DFT results

According to PBE+D3(BJ), Cl6Cs2GaLi (R-3m, no. 166) has an orientationally averaged effective hole mass (harmonic average) of 1.647 m0.
At the SCAN level, a (111)-oriented Cs2I6Zr surface (Fm-3m, no. 225) (20.0 Å film) (remark: doubtful: it includes the strain energy of another functional's geometry) shows a surface energy γ of 0.07 J/m².
According to PBEsol, a (11-20)-oriented Br2ITl3 surface (P-6m2, no. 187) (9.1 Å film) has a ⟨dNN⟩ of 3.118 Å, a slab thickness between the outermost nuclei of 6.850 Å and a smallest interatomic separation of 3.039 Å.
According to PBE, a neutral Si-on-C antisite (next to 1 Si and 3 W) in WSiC2 (P63mc) (32-atom cell) has an average DOS within approximately ±0.4 eV of the Fermi level of 0.395 states/eV per atom.
According to WC, a (001)-oriented ordered Zr0.5Ti0.5O2 surface (P2/c, no. 13) (12.7 Å film) (remark: doubtful: it includes the strain energy of another functional's geometry) has a surface energy γ of 1.16 J/m².
At the PBE level, TiNbRu2 (P4/mmm) shows a volume per atom of 15.2 Å³/atom.
Experiment gives Si2W (I4/mmm) a = 3.211 Å and a density of 9.87 g/cm³ (tetragonal, theoretical density). According to PBE, tetragonal Si2W has a cell length a of 3.231 Å, a lattice parameter c of 7.878 Å, a ρ of 9.691 g/cm³, a ⟨dNN⟩ of 2.616 Å and a smallest interatomic separation of 2.609 Å.
At the PBEsol level, a (110)-oriented Co2Fe5Ni3 surface (P2/m, no. 10) (4.3 Å film) shows a magnetic moment per atom of 1.90 Bohr magnetons per atom.
According to PBEsol, an In atom occupying a Zn lattice site (In_Zn) in O3TiZn (P-1, no. 2) (1 in 6) has a substitution energy E_sub of 1.05 eV.
According to PBE, a (0001)-oriented Mn3Sn surface (P63/mmc, no. 194) (8.6 Å film) has a work function of 4.41 eV.
According to PBE, a neutral Li vacancy defect (Vac_Li) (next to 4 Fe and 5 P) in Fe3Li4MoP4 (Amm2, no. 38) (24-atom cell) has a mean radial displacement of the defect's first coordination shell (positive outward) of -0.010 Å and a maximum atomic displacement in the host lattice of 0.053 Å.
When IrO2 (P42/mnm) is measured, the formation enthalpy is -240.2 kJ/mol. At the MACE-MPA-0 (machine-learned potential) level, IrO2 (Pa-3, no. 205) shows a ΔHf of -0.85 eV atom⁻¹.
At the r2SCAN level, LaNiSi2 (Cmcm, no. 63) shows a cell length a of 4.224 Å, a b lattice parameter of 16.62 Å, a lattice parameter c of 4.095 Å, a ρ of 5.862 g/cm³, a ⟨dNN⟩ of 2.538 Å and a smallest interatomic separation of 2.337 Å.
At the revPBE+D3(BJ) level, a sheet of La2TeI2 (R-3m) (1 layer) shows an average DOS within approximately ±0.2 eV of the Fermi level of 0.476 states/eV per atom.
According to LDA, MgSnPbBr6 (P312) has an electron band mass of 0.33 m0.
At the PBEsol level, C5HfTa4 (C2/m, no. 12) shows an average DOS within approximately ±0.2 eV of the Fermi level of 0.277 states/eV per atom.